| Formula | Symmetry | Case | Method | Remark | Result | measured |
|---|---|---|---|---|---|---|
| MgZn2SeTe2 | P3m1 | neutral Zn-on-Te antisite defect (ZnTe) (next to 3 Mg and 1 Zn), 24-atom simulation cell | optB88-vdW | - | calculated largest spacing between adjacent energy levels near the Fermi level 0.393 eV; calculated highest occupied to lowest unoccupied eigenvalue gap 0.000 eV | - |
| Al3BP2As2 | R3m | - | r²SCAN | - | calculated largest spacing between adjacent energy levels near the Fermi level 0.944 eV; calculated highest occupied to lowest unoccupied eigenvalue gap 0.944 eV | - |
| YCu2BiO2Se2 | P4mm | - | LDA | - | calculated largest spacing between adjacent energy levels near the Fermi level 0.385 eV; calculated highest occupied to lowest unoccupied eigenvalue gap 0.385 eV | - |
| cubic BaZrO3 | - | - | BEEF-vdW | - | calculated largest spacing between adjacent energy levels near the Fermi level 3.350 eV; calculated highest occupied to lowest unoccupied eigenvalue gap 3.350 eV | band gap = 5.0 eV (perovskite, powder, optical spectroscopy) |
| CaMn2SnO6 | R3 | - | HSE | - | calculated largest spacing between adjacent energy levels near the Fermi level 2.132 eV; calculated highest occupied to lowest unoccupied eigenvalue gap 2.132 eV; maximum local spin moment 4.325 Bohr magnetons | - |
| ordered Ga0.25Al0.75Sb | Pm | - | HSE | - | calculated largest spacing between adjacent energy levels near the Fermi level 1.162 eV; calculated highest occupied to lowest unoccupied eigenvalue gap 1.162 eV | - |
| NaCrSe2 | P-3m1 | - | DD-RSH-CAM | - | calculated largest spacing between adjacent energy levels near the Fermi level 1.652 eV; calculated highest occupied to lowest unoccupied eigenvalue gap 1.652 eV; maximum local spin moment 3.212 Bohr magnetons | NaCrSe2 (R-3m): ordered moment = 2.36 μB (for Cr, powder neutron diffraction) |
| Cd4HgSeTe4 | Cm | - | HSE | - | calculated largest spacing between adjacent energy levels near the Fermi level 1.024 eV; calculated highest occupied to lowest unoccupied eigenvalue gap 1.024 eV | - |
| BaN6 | P21/m | La substituting for Ba, 1 in 4 | HSE | - | calculated largest spacing between adjacent energy levels near the Fermi level 4.407 eV; calculated highest occupied to lowest unoccupied eigenvalue gap 0.000 eV | - |
| Ca3ZnMnO6 | R-3c | Ga-for-Zn substitution (GaZn), on 1 of 4 sublattice sites | HSE | not the ground state; doubtful | calculated largest spacing between adjacent energy levels near the Fermi level 1.257 eV | - |
| In3Ga3Al2P8 | P222 | - | HSE | - | calculated largest spacing between adjacent energy levels near the Fermi level 2.121 eV; calculated highest occupied to lowest unoccupied eigenvalue gap 2.121 eV | - |
| Mn2Cr3FeO8 | R-3m | neutral O vacancy (next to 3 Cr and 1 Mn), 28-atom cell | HSE | doubtful | calculated largest spacing between adjacent energy levels near the Fermi level 1.419 eV | - |
| VNICl3 | - | S substituting for Cl (site 3 of 3) in a sheet, 5.56% S | LDA | doubtful | calculated largest spacing between adjacent energy levels near the Fermi level 0.640 eV | - |
| SnH2F2 | P21 | In-for-Sn substitution (InSn), on 1 of 6 sublattice sites | HSE06+D3(BJ) | - | calculated largest spacing between adjacent energy levels near the Fermi level 2.007 eV; calculated highest occupied to lowest unoccupied eigenvalue gap 1.619 eV; net magnetic moment of the simulation cell (spin only) 1 Bohr magnetons | - |
| 2H-AgAlO2 | - | Pd-for-Al substitution (PdAl), on 1 of 8 sublattice sites | HSE | - | calculated largest spacing between adjacent energy levels near the Fermi level 1.459 eV | undoped AgAlO2 (orthorhombic β, Pna21): band gap = 2.95 eV |
| thortveitite-type In2Ge2O7 | - | Ag-for-In substitution (AgIn), on 1 of 6 sublattice sites | r²SCAN+D3(BJ) | - | calculated largest spacing between adjacent energy levels near the Fermi level 1.595 eV; calculated highest occupied to lowest unoccupied eigenvalue gap 0.653 eV | undoped In2Ge2O7 (C2/m): band gap = 4.43 eV |
| MgY2O4 | Imma | neutral missing Mg atom (VMg), 28-atom simulation cell | LDA | doubtful: the cell, or its vacuum, may be too small for this result | calculated largest spacing between adjacent energy levels near the Fermi level 3.127 eV; calculated highest occupied to lowest unoccupied eigenvalue gap 0.228 eV | - |
| Zn2CdTe3 | Cmc21 | neutral H interstitial defect (H_i), 36-atom simulation cell | GW (G0W0@r²SCAN) | - | calculated largest spacing between adjacent energy levels near the Fermi level 0.796 eV; calculated highest occupied to lowest unoccupied eigenvalue gap 0.769 eV | - |
| Ga2B3N5 | Cm | Zn substituting for Ga (site 1 of 2), 1 in 6 | CAM-B3LYP | - | calculated largest spacing between adjacent energy levels near the Fermi level 4.971 eV; calculated highest occupied to lowest unoccupied eigenvalue gap 0.000 eV | - |
| KNaGdTaO5 | P4/nmm | F substituting for O (4-fold site), 1 in 20 | r²SCAN | - | calculated largest spacing between adjacent energy levels near the Fermi level 3.552 eV; calculated highest occupied to lowest unoccupied eigenvalue gap 0.266 eV | - |
| Zn2SiO4 | I-42d | Mg substituting for Zn, 1 in 8 | GGA-PBEsol | - | calculated largest spacing between adjacent energy levels near the Fermi level 2.853 eV; calculated highest occupied to lowest unoccupied eigenvalue gap 2.853 eV | undoped Zn2SiO4 (willemite, R-3): band gap = 5.4 eV |
| Ba2LaTaO6 | R-3 | Li substituting for Ta, 1 in 4 | HSE | - | calculated largest spacing between adjacent energy levels near the Fermi level 2.797 eV; net magnetic moment of the simulation cell (spin only) 4 Bohr magnetons; maximum local spin moment 0.447 Bohr magnetons | - |
| GaBP2 | P3m1 | - | r²SCAN | - | calculated largest spacing between adjacent energy levels near the Fermi level 0.429 eV; calculated highest occupied to lowest unoccupied eigenvalue gap 0.429 eV | - |
| Cd7Se5Te2 | I-4m2 | neutral Se vacancy (site 3 of 3), 28-atom cell | GGA-PBEsol | - | calculated largest spacing between adjacent energy levels near the Fermi level 0.565 eV; calculated highest occupied to lowest unoccupied eigenvalue gap 0.565 eV | - |
| Mg2Pb2SnS5 | C2/m | Na substituting for Mg, 1 in 6 | rev-vdW-DF2 | - | calculated largest spacing between adjacent energy levels near the Fermi level 0.416 eV; calculated highest occupied to lowest unoccupied eigenvalue gap 0.000 eV | - |
| 2H-WTe2 | P63/mmc | - | HISS | - | calculated largest spacing between adjacent energy levels near the Fermi level 1.270 eV; calculated highest occupied to lowest unoccupied eigenvalue gap 1.270 eV | WTe2 (1T' monolayer, Pmn21): band gap = 0.06 eV (monolayer, film, ARPES) |
| orthorhombic InS | Pnnm | - | HSE | doubtful: it relaxed to a cell whose proportions differ from the given one's by over 8% | calculated largest spacing between adjacent energy levels near the Fermi level 2.560 eV; calculated highest occupied to lowest unoccupied eigenvalue gap 2.560 eV | band gap = 2.11 eV (orthorhombic, single crystal, 10 K, optical absorption) |
| stannite Cu2ZnGeSe4 | - | Ga-for-Cu substitution (GaCu), on 1 of 8 sublattice sites | HSE | - | calculated largest spacing between adjacent energy levels near the Fermi level 0.326 eV; calculated highest occupied to lowest unoccupied eigenvalue gap 0.000 eV | undoped Cu2ZnGeSe4 (phase not stated): band gap = 1.57 eV (300 K, direct, average or recommended value) |
| Sr2CdO3 | Immm | neutral F interstitial defect (F_i), 30-atom simulation cell | r²SCAN | - | calculated largest spacing between adjacent energy levels near the Fermi level 2.203 eV; calculated highest occupied to lowest unoccupied eigenvalue gap 0.351 eV | - |
| titanite-type CaGe2O5 | C2/c | S-for-O substitution (SO) (site 1 of 3), on 1 of 20 sublattice sites | DD-PBE0 | - | calculated largest spacing between adjacent energy levels near the Fermi level 4.065 eV; calculated highest occupied to lowest unoccupied eigenvalue gap 4.065 eV | - |
| BaAgAuS2 | C2/m | Pb-for-Au substitution (PbAu), on 1 of 6 sublattice sites | HSE | - | calculated largest spacing between adjacent energy levels near the Fermi level 2.198 eV; calculated highest occupied to lowest unoccupied eigenvalue gap 0.000 eV | - |
| LaCoH6 | R-3m | Nd-for-La substitution (NdLa), on 1 of 4 sublattice sites | DD-r²SCANH | doubtful: the run may have ended in a false, metastable or unconverged electronic or spin state | calculated largest spacing between adjacent energy levels near the Fermi level 1.404 eV; calculated highest occupied to lowest unoccupied eigenvalue gap 1.404 eV; maximum local spin moment 2.740 Bohr magnetons | - |